Calculated properties

Q: What does r2SCAN give for Sn4Mo3ReW4 (space group Amm2) (under biaxial strain of +1.5% in the (100) plane)?
A: The density of states within about 0.4 eV of the Fermi energy is 0.406 states/eV per atom, the strain energy E_s is 8.588 meV atom⁻¹ and the mean in-plane stress σ_∥ (positive = tensile) is 4.563 GPa.

Task: estimate the r2SCAN-L result for Al2Ni3PdTa2 (space group P3m1) (remark: doubtful: it includes the strain energy of another functional's geometry).
Answer: formation energy -0.4 eV per atom

Task: estimate the optB88-vdW result for α-MgCl2 (space group R-3m).
Answer: average volume per atom 23 Å3/atom
Experimentally, MgCl2 (R-3m) has a volume of 21.88 Å³/atom (diffraction).

Q: What does HSE06 give for HfIn2Br2I4 (space group C2/m) (under biaxial strain of +3% in the (100) plane) (remark: doubtful)?
A: The harmonic average of the effective mass of holes over crystal directions is 1.113 m0.